DFT (PBEsol) predicts that LaLuAl$_2$O$_6$ (space group I$\bar{4}$2m) has a density of 7.453 g/cm³, a mean distance to the nearest neighbour of 1.987 Å, a lattice constant a of 5.243 Å, a lattice constant c of 7.519 Å and a mean distance from the Lu site to its 4 nearest neighbours of 2.283 Å.

PBEsol0 predicts that InGaN2 (space group Cm) has a theoretical band gap of 2.19 eV. Measurements on In0.5Ga0.5N (alloy, wurtzite, P63mc) find a band gap of 1.75 eV (film, 295 K, optical absorption).

DFT (PBE) gives Ta$_3$W$_2$Ru$_5$ (space group P2/m) (-1% biaxial strain parallel to (001)) a density of states within about 0.2 eV of the Fermi level of 0.642 states/eV per atom and a mean in-plane stress, positive in tension of -3.733 GPa.

DFT (PBE) predicts that GaAlNSb (space group R3m) (lattice fixed to that of GaAlNAs) has a mean distance to the nearest neighbour of 2.064 Å and a mean distance from the Sb site to its 4 nearest neighbours of 2.520 Å.

DFT (PBEsol) predicts that Mg$_3$P$_2$ (trimagnesium diphosphide) (space group P$\bar{3}$m1) has an elastic constant C13 of 33.22 GPa, an elastic constant C33 of 104.0 GPa, an elastic constant C44 of 33.14 GPa, a Poisson's ratio (Hill average) of 0.297, a longitudinal speed of sound in a polycrystal of 6.696 km/s and a transverse speed of sound in a polycrystal of 3.596 km/s.

DFT (PBE) gives MgZn5S4Te2 (space group P3m1) a theoretical smallest direct gap of 0.242 eV.

HSE06@PBE predicts that BeZnSeTe (space group Pmm2) (+3.6% biaxial (100) strain at constant perpendicular cell length) has a theoretical smallest direct gap of 1.883 eV.

PBE+D3(BJ) predicts that Cd2HgZn3S6 (space group P3m1) (on the lattice of Cd2HgZn3Se6) has a theoretical band gap of 0.57 eV.

SevenNet-l3i5 (machine-learned potential) predicts that FeCoPtNi (space group Pmmm) has a shear modulus (Hill average) of 80.35 GPa, a Young's modulus (Hill average) of 212.9 GPa, a Poisson's ratio (Hill average) of 0.325, a longitudinal speed of sound in a polycrystal of 4.981 km/s, a transverse speed of sound in a polycrystal of 2.537 km/s and an elastic Debye temperature of 367.1 K.

r2SCAN+SOC predicts that Ag$_{11}$CuSn$_4$ (space group Fmm2) (remark: doubtful: it includes the strain energy of another functional's geometry) has a formation energy of 0.04 eV per atom.

DFT (PBEsol) predicts that β-dimolybdenum nitride (-1.5% biaxial strain parallel to (001)) has a density of states within about 0.2 eV of the Fermi level of 0.667 states/eV per atom, an energy relative to the unstrained cell of 9.947 meV/atom and a mean in-plane stress, positive in tension of -9.416 GPa.

DFT (PBEsol) predicts that In$_3$Al$_3$AsSb$_5$ (space group Pmm2) (-1% biaxial strain parallel to (001)) has an energy relative to the unstrained cell of 1.382 meV/atom and a mean in-plane stress, positive in tension of -0.734 GPa.

HSE06@PBE predicts that Ta$_2$O$_5$ (ditantalum pentoxide) (space group I4/mmm) has a theoretical smallest direct gap of 3.475 eV. In experiments on Ta2O5 (Amm2), the band gap is 4.0 eV (powder, diffuse reflectance).

PET-OMat-S (machine-learned potential) predicts that Co$_3$Pt$_3$Ni$_2$ (space group Pmm2) has a lowest optical phonon at the zone centre (negative if imaginary) of 52.84 cm⁻¹.

DFT (PBE) predicts that Pb2CGe (space group P-4m2) (remark: doubtful) has a lattice constant c of 6.224 Å.

DFT (PBEsol) predicts that MnS (manganous sulfide) (space group R$\bar{3}$m) (-3.6% biaxial strain parallel to (0001)) has a volume of 15.4 Å³ per atom. When unstrained MnS (F-43m) is measured, the volume is 21.95 Å³/atom (diffraction).